First-principles data

At the LDA level, the neutral $\mathrm{O_{i}}$ defect in ReO3-type tungsten trioxide (supercell size: 32 atoms) (remark: doubtful: the moment doesn't fit the electron count, so bands are partly filled on this k-mesh) shows a total spin moment per cell of 2.22 μ_B and a highest spin moment of any atom of 1.134 μ_B.
According to LDA, cubic TaSTe [#216] (remark: doubtful: it includes the strain energy of another functional's geometry) has a formation energy per atom of -0.74 eV/atom.
At the PET-MAD-S 1.6 (machine-learned potential) level, a 2D sheet of ZrSnS$_4$ shows a formation energy per atom of -1.12 eV/atom.
At the r2SCAN level, the $\mathrm{C_{N}}$ defect (next to 1 In and 3 Sc) in orthorhombic ordered Sc$_{0.5}$In$_{0.5}$N [#31] (1 in every 16 substituted) shows a substitution energy E$_{sub}$ of 4.11 eV.
At the PBE level, the neutral $\mathrm{Va_{O}}$ defect in cubic Ba$_2$ZrNbO$_6$ [#225] (vs. pure elements, 30 atoms/cell) shows an E$_f$ of 6.32 eV.
At the PBEsol level, monoclinic Tl$_2$SrPbI$_6$ [#12] shows a volume of 40.4 Å³ per atom.
According to PBEsol, the $\mathrm{Co_{Cr}}$ defect (next to 12 Cr and 2 P) in tetragonal Cr$_3$P [#82] (Co doping level: 8.33%) has a density of states within about 0.4 eV of the Fermi energy of 1.010 states/eV per atom.
At the PBEsol level, the $\mathrm{Fe_{Cr}}$ defect in L21 CrCo$_2$Al (1 in every 8 substituted) shows a density of states within about 0.4 eV of the Fermi energy of 0.841 states/eV per atom, a spin polarization near E$_F$ of 79.73 %, a total spin moment per cell of 26 μ_B and a highest spin moment of any atom of 2.729 μ_B.
At the PBEsol level, trigonal ordered Ge$_{0.25}$Si$_{0.75}$ [#156] shows a lattice parameter along the a axis of 3.864 angstrom and a c of 19.15 angstrom.
At the SevenNet-l3i5+D3(BJ) (machine-learned potential) level, hexagonal YInH$_6$O$_6$ [#174] shows a K$_0$ of 60 GPa.
According to PBEsol, monoclinic ordered Ta$_{0.2}$Nb$_{0.8}$Ru [#12] has a formation energy per atom of -0.28 eV/atom.
According to PBE, the (0001) surface of TaSi [P63/mmc] (19.7 Å film) (remark: doubtful: it includes the strain energy of another functional's geometry) has a γ$_{surf}$ of 1.21 J m⁻².
According to r2SCAN, the (010) surface of FeB-type titanium monosilicide [#62] (t$_{film}$ = 7.3 Å) has a γ$_{surf}$ of 2.01 J m⁻².
At the PBEsol level, the neutral $\mathrm{Va_{Ga}}$ defect (site 2 of 4) in trigonal Ga$_2$AlN$_3$ [#156] (supercell size: 48 atoms) shows a mean radial displacement of the defect's first coordination shell (positive outward) of 0.190 angstrom and a displacement d$_{max}$ of the most displaced host atom of 0.244 angstrom.
According to r2SCAN, the neutral $\mathrm{Va_{In}}$ defect (site 1 of 2) in orthorhombic InGaAlAs$_3$ [#25] (vs. pure elements, 24 atoms/cell) (remark: doubtful: it includes the strain energy of another functional's geometry) has an E$_f$ of 3.61 eV.
At the r2SCAN level, the (001) surface of beta-tin Si [I41/amd] (4.0 Å film) shows a vacuum work function of 4.07 eV. In the lab, Si (Fd-3m) shows a work function of 4.8 eV (single crystal, (001) face, clean 2x1 reconstructed surface, doping below 1e18 cm-3, photoemission yield spectroscopy).
At the PBE level, the (111) surface of gamma′-Ni$_3$Ga (t$_{film}$ = 8.3 Å) shows a net magnetic moment μ of 0.21 μB/atom.
According to PBEsol, the neutral $\mathrm{Ru_{Mn}}$ defect in hexagonal MnRu$_3$ [#194] (supercell size: 24 atoms) has a density of states within about 0.4 eV of the Fermi energy of 0.885 states/eV per atom and a spin polarization near E$_F$ of 0.48 %.
At the PBE+D3(BJ) level, a sheet of Pt3SSe2Te3 [P3m1] (1 layer) shows a cleaving energy of 0.86 J m⁻².
According to PBEsol, the (001) surface of NbIrSi [Pnma] (10.9 Å film) has a density of states within about 0.2 eV of the Fermi energy of 0.712 states/eV per atom.
At the HSE06@PBE level, molybdenum trioxide-II shows a theoretical E$_g$ (direct) of 4.281 eV. Experimentally, MoO3 (orthorhombic alpha-MoO3, Pnma) has a smallest direct gap of 3.2 eV (nanostructure, diffuse reflectance spectroscopy).
According to PBE, orthorhombic GaAlSbAs [#24] has a CBM effective mass of 0.04 m_e.
At the PBE level, orthorhombic BaSrHfZrO$_6$ [#47] shows a volume of 14.7 Å³ per atom.
At the revPBE+D3 level, a 2D sheet of rhombohedral ordered InTe$_{0.5}$Se$_{0.5}$ [#160] (2-layer slab) shows a CBM effective mass of 0.15 m_e.